crystal; symmetry; system; theory; remark; calculated bandgap energy [eV]; experimental value
MgCdZn2O4; P3m1; +2% biaxial strain in the (11-20) plane; DFT (PBEsol); -; 0.4; -
hafnium nickel silicide HfNi2Si2; I4/mmm; +2% biaxial strain in the (001) plane, other dimensions held; DFT (PBEsol); -; 0.0; -
rutile hafnium oxide; -; +2% uniaxial strain along [110]; revPBE; -; 4.1; unstrained HfO2 (phase not stated): band gap = 5.8 eV
gallium aluminum arsenide Ga2AlAs3; P-4m2; P-4m2 order with 22% unlike pairs; hybrid DFT (HSE06); -; 1.7; -
SrGa2 (strontium digallide); P6/mmm; +1.6% uniaxial strain along [1-100], other dimensions held; DFT (PBEsol); -; 0.0; -
NaInPCl; P2/m; at 3 GPa; r²SCAN+D3(BJ); -; 0.0; -
MnSn2; I4/mcm; -0.75% biaxial strain in the (100) plane; LDA (VWN); -; 0.0; -
tin lead germanide SnPbGe2; R3m; -0.5% uniaxial strain along [0001]; DFT (PBE); -; 0.0; -
TiSiC2; P3m1; -; rSCAN; -; 1.1; -
Pb2MgSe2Te; Imm2; +1.5% biaxial strain in the (010) plane, other dimensions held; GLLB-SC; -; 1.5; -
intermetallic NiAl2; Immm; -1.6% biaxial strain in the (001) plane; DFT (PBEsol); -; 0.0; -
CrB-type IrTh; -; -; DFT (PBEsol); -; 0.0; band gap = 0 eV (a metal, no gap)
GaBNP; P-6m2; +2.4% uniaxial strain along [11-20], other dimensions held; LDA (VWN); -; 0.2; -
lead zinc telluride PbZnTe2; R-3m; at 3 GPa; DFT (r2SCAN); -; 0.0; -
thallium tin telluride Tl2SnTe3; C2/m; -; HSE06@PBE; doubtful: the step to a band edge, which was taken from another method's bands, may not hold here; 0.5; -
PtPdGeSi; Pm; at 2.5 GPa; DFT (PBEsol); -; 0.0; -
ordered Ge0.5Si0.5C; P63mc; -; DFT-LDA; -; 2.3; -
MoS2; P21/m; -; HSEsol; -; 0.0; -
intermetallic EuBi3; P4/mmm; -0.75% biaxial strain in the (001) plane; AM05+U; -; 0.0; -
M'-YTaO4; P2/c; -; HSE06@PBE; -; 5.9; optical gap = 5.1 eV (at an unstated temperature, from absorption and luminescence, on a powder)
cubic perovskite calcium stannate; -; -; PBE0; -; 4.2; CaSnO3 (orthorhombic perovskite): band gap = 4.4 eV
NaLaZr2O6; P4/mmm; at 4 GPa; DFT-LDA; -; 3.1; -
barium tin oxide BaSnO2; P4mm; on the lattice of PbSnO2; HSE06@PBE; -; 2.0; -
scandium indium aluminum nitride ScIn2AlN4; Pmmm; -; r²SCAN+D3(BJ)-ATM; -; 1.5; -
strontium ruthenium tin oxide Sr2RuSnO6; I4/m; +0.8% uniaxial strain along [001]; DFT (PBE); -; 0.0; -
cesium titanium tin chloride Cs4TiSnCl12; P4/mmm; -; GLLB-SC; -; 4.1; -
NbTaAsP; Imm2; -0.75% biaxial strain in the (001) plane; DFT (r2SCAN); -; 0.0; -
MgHfO3 (magnesium hafnate); C2/m; -; WC; -; 3.7; -
CuGeO2; P4/nmm; -; PBEsol+U; -; 0.0; -
Zr4CdAlC2; P-6m2; +1.5% biaxial strain in the (0001) plane, other dimensions held; DFT (PBEsol); -; 0.0; -
tantalum niobium oxide TaNbO5; Pmn21; -0.75% biaxial strain in the (010) plane; HSE06@PBE; -; 4.1; -
ordered Ge0.5Si0.5N; R3m; -; PW91; -; 1.8; -